First-principles data

Compound	Symmetry	Case	experiment	Theory	Remark	Result
Ga4Te2SeS	P3m1	-	-	PBE+D3(BJ)	-	shear modulus (Hill average) 18.00 GPa; Young's modulus (Hill average) 45.05 GPa; elastic constant C11 81.95 GPa; elastic constant C12 20.50 GPa; elastic constant C13 12.43 GPa
WMoO6	-	sheet, -1% uniaxial strain in its plane, at right angles to a shortest lattice vector	-	DFT (PBE)	-	hole mass (harmonic mean over directions) 1.201 m_e; energy relative to the unstrained cell 1.079 meV/atom; uniaxial stress, positive in tension -1.617 N/m
Ag-Ga-Sn compound Ag₆GaSn	Pmm2	+1.5% (001) biaxial strain	-	DFT (PBEsol)	-	theoretical band gap 0.00 eV
hexagonal Na₃Bi	P6₃/mmc	-	-	PET-OMat-S (machine-learned potential)	without LO-TO splitting	top optical phonon 176 cm-1
Ag₂V₃S₆Te	P-62m	-	-	vdW-DF-cx	-	density of states within about 0.4 eV of the Fermi level 0.434 states/eV per atom
yttrium vanadium chromium oxide Y₂VCrO₆	P4/mmm	-	-	DFT (PBE)	-	energy of formation -2.61 eV/atom
SnO2	P63mc	+4.5% biaxial strain in the (0001) plane, other dimensions held	unstrained SnO2 (phase not stated): band gap 3.5 eV (before swift heavy ion irradiation)	PBE0@PBE	-	theoretical band gap 2.99 eV
SiH	P-3m1	-3% (0001) biaxial strain	-	DFT-LDA	without LO-TO splitting	top optical phonon 2121 cm-1
lanthanum molybdenum oxide La₂MoO₆	P-31m	-	La2MoO6 (I-42m): volume 14.85 Å³/atom (diffraction)	DFT (PBEsol)	-	volume 14.4 Å³/atom
Re-Pt-Ni-Ga compound RePtNiGa	F-43m	-	-	DFT (PBE)	not the ground state	energy of formation 0.18 eV/atom
Li₂ClBr	R-3m	strained +0.75% in shear between [1-100] and [0001]	-	HSE06@PBE	-	theoretical smallest direct gap 6.112 eV
tin carbide SnC₇	Pmm2	-	-	DFT (PBE)	-	energy of formation 1.05 eV/atom
2H-WSSe	P63mc	-1% biaxial strain in the (0001) plane	WSSe (P3m1): highest zone-centre phonon 422 cm⁻¹ (film, 1 layer, 10 K, Raman)	GFN1-xTB (tight binding)	doubtful: it relaxed to a cell whose proportions differ from the given one's by over 8%; without LO-TO splitting	top optical phonon 424 cm-1
barium calcium silicide BaCa₄Si₃	P4/mmm	-	-	DFT (PBE)	-	density 2.623 g/cm³; mean distance to the nearest neighbour 2.991 Å; lattice constant a 5.018 Å; lattice constant c 9.603 Å; mean distance from the Ca site to its 11 nearest neighbours 3.450 Å
ScGaAl6N8	Pm	-	-	PET-OMAD-S (machine-learned potential)	-	volume 11.0 Å³/atom
fluorite-type SrCl₂	-	-	-	DFT (PBEsol)	without LO-TO splitting	top optical phonon 180 cm-1
MoAg	Cmmm	-	-	DFT (PBE)	-	lattice constant a 3.362 Å; lattice constant b 4.131 Å; lattice constant c 4.743 Å; density 10.27 g/cm³; mean distance to the nearest neighbour 2.663 Å; shortest distance from Mo to its first shell of neighbours 2.663 Å
K₂BiSbO₆	Fm-3m	P = 9 GPa	-	DFT (r2SCAN)	doubtful	density of states within about 0.2 eV of the Fermi level 0.166 states/eV per atom
Ni₂AsBr	P-4m2	uniaxial [100] strain of +1.2%	-	WC	-	volume 17.9 Å³/atom
cubic BaZrO₃	-	fixed PbZrO₃ cell	unstrained BaZrO3 (cubic perovskite, Pm-3m): smallest direct gap 4.89 eV (UV-visible transmittance)	GW (G0W0 from PBE)	-	theoretical smallest direct gap 4.893 eV
Cu₄GaAsO₈	I-4m2	-	-	AM05	-	net moment 0.21 μB/atom
HfZr3S2Se6	Pm	-3% uniaxial strain along [010]	-	GFN1-xTB (tight binding)	doubtful: it relaxed to a cell whose proportions differ from the given one's by over 8%	energy relative to the unstrained cell 4.974 meV/atom; uniaxial stress, positive in tension -2.246 GPa
Cu₂SiP₂	Pmmm	-	-	DFT (r2SCAN)	-	longest distance from Cu to its first shell of neighbours 2.617 Å
wurtzite ZnSe	-	-	ZnSe (phase not stated): hole mass 0.6 m_e (300 K, zincblende and wurtzite not distinguished)	DFT (PBE)	-	hole mass (harmonic mean over directions) 0.263 m_e
AuScAsCl	P3m1	on the lattice of AuInAsCl	-	rev-vdW-DF2	-	mean distance to the nearest neighbour 2.601 Å; mean distance from the Sc site to its 4 nearest neighbours 2.715 Å
SnGeTe₂	-	2D form	-	DFT-LDA	doubtful: it includes the strain energy of another functional's geometry	energy of formation -0.04 eV/atom
BiSb₃Te₆	-	2D form, biaxial in-plane strain ε = +1%	-	DFT (PBEsol)	doubtful	hole mass (harmonic mean over directions) 0.425 m_e
LaTaP₂Cl₂	R-3m	-	-	PET-OMat-S (machine-learned potential)	-	lowest optical phonon at the zone centre (negative if imaginary) -131.1 cm⁻¹
BiSb3Se2Te4	Cm	+0.75% uniaxial strain along [010]	-	rev-vdW-DF2	-	volume 32.4 Å³/atom
η-Hf₃N₂	-	+2% (0001) biaxial strain	-	SevenNet-l3i5 (machine-learned potential)	-	volume 14.3 Å³/atom
Ga₈Se₅S₃	P3m1	-1.5% (0001) biaxial strain	-	PBE+D3(BJ)	-	energy relative to the unstrained cell 4.016 meV/atom; mean in-plane stress, positive in tension -1.889 GPa
cubic perovskite PbSnO₃	-	-	PbSnO3 (Fd-3m): band gap 2.8 eV (powder, UV-vis diffuse reflectance)	PW91	-	theoretical band gap 0.45 eV